Compound	Space group	Case	Theory	Remark	Volume [Å³ per atom]	experimental value
Cu$_4$LiAl	#12	-	HISS	doubtful: it relaxed to a cell whose proportions differ from the given one's by over 8%	12.5	-
ordered YSc$_{0.5}$Al$_{0.5}$N$_2$	#65	-	PET-OMAD-S (machine-learned potential)	-	12.4	-
HfSiO4	Cmmm	-	WC	-	10.2	HfSiO4 (I41/amd): volume 10.73 Å³/atom (diffraction)
C$_4$H$_5$F$_3$O$_3$	#2	at 6 GPa	r2SCAN+D4	-	7.7	C4H5F3O3 (P-1) at ambient pressure: volume 9.98 Å³/atom (100 K, diffraction)
rhombohedral trinickel carbide	-	-	r2SCAN meta-GGA	-	9.6	-
Cd$_3$In	#221	+2.4% biaxial strain in the (001) plane	DFT (PBEsol)	-	22.6	-
MnN$_2$S$_2$	#164	-	r2SCAN+rVV10	-	18.7	-
MgCu$_2$WN$_4$	#121	+3% uniaxial strain along [100]	PET-MAD-S 1.6 (machine-learned potential)	-	11.8	-
C8H12N4	P-1	-	HSE06+D3(BJ)	-	9.5	volume 9.86 Å³/atom (183 K, diffraction)
FeCoPt$_5$	#160	-	EAM (force field)	-	13.8	-
HfNbCS	P-6m2	-	r2SCAN meta-GGA	-	14.2	-
Ca2ScRuO6	C2/m	-	MACE-MPA-0 (machine-learned potential)	-	12.3	-